According to PBE0@PBE, HgZn7Te8 (Pm, No. 6) (+3% biaxial strain in the (010) plane, other dimensions held) has a theoretical bandgap of 1.96 eV.

According to PBE+U, MgCoF5 (C2/c) has a formation energy of -2.88 eV per atom.

According to PBE+D3(BJ), CuAsBr4 (C2/m) (at 1.5 GPa) has a theoretical bandgap of 0.26 eV.

At the PBEsol level, Hf2CN (R-3m, No. 166) (-0.75% uniaxial strain along [0001]) shows a density of states N(E) averaged over approximately EF ± 0.2 eV of 0.231 states/eV per atom, an E_strained − E_unstrained of 0.910 meV per atom and an applied uniaxial stress (σ > 0 for tension) of -3.219 GPa.

At the PBEsol level, Sr2SnTiO6 (P4/mmm) (started as P4mm) shows an E − E(P4/mmm) of 0.00 meV per atom.

According to TPSS, SnSiO4 (Imm2, No. 44) has an electron effective mass of 0.74 m_0.

According to PBEsol, ScGaO3 (C2/m, No. 12) has a cell volume per atom of 11.0 Å³ per atom.

According to HSE03, Mg2CdZnO4 (P4/mmm) has a theoretical bandgap of 1.61 eV.

According to PET-OMat-S (machine-learned potential), Sc4InAl2N7 (R3m, No. 160) has a formation energy of -1.37 eV per atom.

Experimentally, unstrained AgCl (Fm-3m) has a band gap of 3.0 eV. According to PBE, rock-salt AgCl (+0.8% biaxial strain in the (111) plane) has a theoretical bandgap of 0.89 eV.

At the rev-vdW-DF2 level, MgGe2Sn3O6 (P4mm) shows a lattice parameter a of 3.791 Å, a lattice parameter c of 13.99 Å, a ρ_calc of 5.135 g/cm3 and a ⟨dNN⟩ of 2.124 Å.

According to SevenNet-l3i5 (machine-learned potential), ZrTiO4 (I-4m2, No. 119) (-0.5% uniaxial strain along [110]) has an E_strained − E_unstrained of 0.122 meV per atom and an applied uniaxial stress (σ > 0 for tension) of -0.579 GPa.